- orthorhombic HfMoTiN3 (Imm2): PET-OMat-S (machine-learned potential) formation energy -1.29 eV/atom
- orthorhombic ordered Ta0.25Nb0.75N (Pmm2): LDA calculated band gap 0.36 eV
- MoMn2Si (Fm-3m): PBEsol formation energy -0.36 eV/atom
- B2 ZnY (Pm-3m): PBE elastic constant C44 43.55 GPa, Poisson's ratio (Hill average) 0.269, longitudinal speed of sound in a polycrystal 4.331 km/s, transverse speed of sound in a polycrystal 2.435 km/s, elastic Debye temperature 284.0 K; vs experiment: C44 47.3 GPa (single crystal, single-crystal measurement), Debye temperature 306.8 K (single crystal, from elastic constants, single-crystal elastic constants)
- hexagonal Y5GaN6 (P-6m2): PET-OMAD-S (machine-learned potential) lowest optical phonon at the zone centre (negative if imaginary) 88.00 cm⁻¹
- NiAs-type titanium(II) telluride: AM05 (remark: doubtful) mean Fermi velocity 2.063 10⁵ m/s
- tetragonal ordered CdSe0.5Te0.5 (P-4m2): bond-order (force field) volume 30.6 Å³/atom
- CdI2-type hafnium disulphide, -2% biaxial strain in the (0001) plane: PBE+D3(BJ) energy relative to the unstrained cell 10.51 meV/atom, mean in-plane stress, positive in tension -3.670 GPa